Q: What does r²SCAN give for a neutral tellurium-on-selenium antisite in Ag₂SrSeTe in P3m1 (calculated in a cell of 30 atoms)?
A: The computed widest gap near the Fermi level is 0.890 eV and the computed gap between filled and empty levels is 0.890 eV.

Q: What does GGA-PBEsol give for a (100)-oriented film of Ag₃Au₄Pd (t_film ≈ 10 Å, surface ∥ parent {110}_tet, Li replacing the outermost Ag)?
A: The mean distance to the nearest neighbour is 2.794 Å, the height between the outermost atoms is 8.292 Å and the distance from a replaced site to the nearest atom of the rest of the film is 2.801 Å.

Task: estimate the r²SCAN+D3(BJ) result for Zn substituting for Mo in ZrMo2O8 in P-3m1 (16.7% Zn).
Answer: computed widest gap near the Fermi level 2.124 eV and computed gap between filled and empty levels 0.062 eV

Task: estimate the r²SCAN+SOC result for a bismuth-on-tin substitution in Sn₃LaBa₄O₁₂ in Im-3m (1 out of 6).
Answer: density of states within about 0.4 eV of the Fermi level 0.554 states/eV per atom

Task: estimate the HSE result for AgNCO in R-3.
Answer: lattice constant a 16.11 Å and lattice constant c 5.760 Å
In the lab, it shows a = 15.427, c = 5.726 Å (trigonal, single crystal, X-ray diffraction).

Task: estimate the MS-PBEl result for orthorhombic Ba2SiO4 in Pnma.
Answer: computed widest gap near the Fermi level 5.295 eV and computed gap between filled and empty levels 5.295 eV

Task: estimate the HSE result for V₂BiYO₈ in I-4m2.
Answer: elastic Debye temperature 412.0 K

Task: estimate the r²SCAN result for a TaNaN₂(110) slab in I-42d (7.5-Å-thick slab).
Answer: surface energy 2.0 J/m2

Q: What does GGA-PBEsol give for a molybdenum-on-niobium substitution in VNbF₆ in Fm-3m (1 out of 4) (remark: not the ground state; doubtful: the cell isn't fully relaxed)?
A: The substitution energy is 2.0 eV.

Q: What does rVV10 give for an ultrathin sheet of TiCl₃ in C2/c (thickness of 2 layers)?
A: The cleavage energy is 0.3 J/m2.

Q: What does SCAN give for a lead-on-aluminum substitution in chalcopyrite AlCuS₂ (1 out of 8)?
A: The computed widest gap near the Fermi level is 1.728 eV and the computed gap between filled and empty levels is 0.000 eV.
Measurements on undoped AlCuS2 (I-42d) find a band gap of 3.5 eV (optical absorption and thermoreflectance).

Q: What does GGA-PBEsol give for Ni₃Co₄Ru in Pmmm?
A: The lattice constant a is 3.514 Å, the lattice constant b is 3.532 Å and the lattice constant c is 6.937 Å.

Q: What does r²SCAN give for a Sn₂AgSb(11-20) slab in R-3m (6.3-Å-thick slab) (remark: doubtful: the cell's symmetry or starting geometry may have kept it from a lower structure)?
A: The surface energy is 0.5 J/m2.

Q: What does r²SCAN give for the (100) surface of HgZn2SSe2 in I-4m2 (6.0 Å film)?
A: The electron affinity is 4.1 eV.

Task: estimate the LDA result for the (101) surface of Al8Si in I4/mmm (14.4 Å film).
Answer: work function 4.3 eV

Task: estimate the HSE result for a Pd₇Mn₃(100) slab in C2/m (20.3-Å-thick slab) (remark: not the ground state; doubtful: it includes the strain energy of another functional's geometry).
Answer: surface energy 1.5 J/m2

Task: estimate the r²SCAN result for Ni₄PtFeMn₂ in Cmmm.
Answer: Poisson's ratio (Hill average) 0.304, longitudinal speed of sound in a polycrystal 5.408 km/s, transverse speed of sound in a polycrystal 2.867 km/s and elastic Debye temperature 414.2 K

Task: estimate the rev-vdW-DF2 result for an AuLiH₂(11-20) slab in R-3m (7.8-Å-thick slab).
Answer: electron affinity 4.0 eV

Task: estimate the r²SCAN result for La2Rh3Hg in R-3m.
Answer: density of states within about 0.4 eV of the Fermi level 0.609 states/eV per atom

Task: estimate the HSE result for Al₅Co₆Ta in Cmmm.
Answer: density of states within about 0.4 eV of the Fermi level 0.311 states/eV per atom, spin polarisation near the Fermi level 5.63 % and largest spin moment on one atom 0.970 μB

Q: What does HISS give for the (311) surface of Ag in Fm-3m (8.6 Å film)?
A: The density of states within about 0.2 eV of the Fermi level is 0.248 states/eV per atom.

Task: estimate the HSE result for a neutral missing antimony atom in ordered In₀.₇₅Al₀.₂₅As₀.₇₅Sb₀.₂₅ in Pmm2 (relative to the pure elements, supercell of 32 atoms) (remark: doubtful: it includes the strain energy of another functional's geometry).
Answer: formation energy 3.4 eV

Task: estimate the HSEsol result for a ThCsS₂F(100) slab in P2₁/m (7.9-Å-thick slab).
Answer: ionization energy 5.8 eV

Task: estimate the r²SCAN result for a neutral Al vacancy (site 3 of 3) in La2Pt3Al4Sn in P-4m2 (30-atom cell, from the pure elements).
Answer: formation energy 1.1 eV